Computed values

1T-tantalum disulfide (P-3m1, no. 164) by r²SCAN+D3(BJ) (remark: without LO-TO splitting) → top zone-centre optical mode 383 cm^-1; vs expt.: TaS2 (2H, P63/mmc): highest zone-centre phonon 400 cm⁻¹ (Raman spectroscopy)
MgZn5S4Te2 (Cm) by PBEsol (remark: without LO-TO splitting) → top zone-centre optical mode 344 cm^-1
AuF6NO2 (P2/m, no. 10), at a pressure of 2 GPa by HSE06+D3(BJ) (remark: without LO-TO splitting) → top zone-centre optical mode 2526 cm^-1
NaICl2 (C2/c), +2% biaxial strain in the (001) plane, other dimensions held by PBE0 (remark: without LO-TO splitting) → top zone-centre optical mode 266 cm^-1
Cu2Ni (I4/mmm, no. 139), uniaxial strain ε = -1.6% along [110] by optPBE-vdW (remark: without LO-TO splitting) → top zone-centre optical mode 238 cm^-1
InScZr4 (Cmmm, no. 65) by HSEsol (remark: without LO-TO splitting) → top zone-centre optical mode 221 cm^-1
MnO3Sr2 (Immm, no. 71) by PBEsol (remark: without LO-TO splitting) → top zone-centre optical mode 545 cm^-1
Cu2GeNi3 (Cmmm, no. 65) by HSE06 (remark: without LO-TO splitting) → top zone-centre optical mode 268 cm^-1
CuGa2Pt4Y (P4/mmm, no. 123) by PBEsol (remark: without LO-TO splitting) → top zone-centre optical mode 237 cm^-1
At2H4Li5Na (C222, no. 21) by r²SCAN (remark: without LO-TO splitting) → top zone-centre optical mode 878 cm^-1
germanium ditelluride (P2_1/c, no. 14), using the SiTe2 cell parameters by rVV10 (remark: without LO-TO splitting) → top zone-centre optical mode 220 cm^-1
Cd3MgTe4 (P-4m2) by PBEsol (remark: without LO-TO splitting) → top zone-centre optical mode 265 cm^-1
Ni2Sn3 (P6_3/mmc, no. 194) by PBEsol (remark: without LO-TO splitting) → top zone-centre optical mode 217 cm^-1
O6ScTaZr (P4_2nm, no. 102), (001) plane strained biaxially by -2.4% by MACE-MPA-0+D3(BJ) (machine-learned potential) (remark: without LO-TO splitting) → top zone-centre optical mode 850 cm^-1
CsI2 (C2/m, no. 12), +2% (100) biaxial strain, out-of-plane dimension fixed by r²SCAN (remark: without LO-TO splitting) → top zone-centre optical mode 153 cm^-1
Al3AsInSb3 (Cm, no. 8), (001) plane strained biaxially by +1% by r²SCAN (remark: without LO-TO splitting) → top zone-centre optical mode 337 cm^-1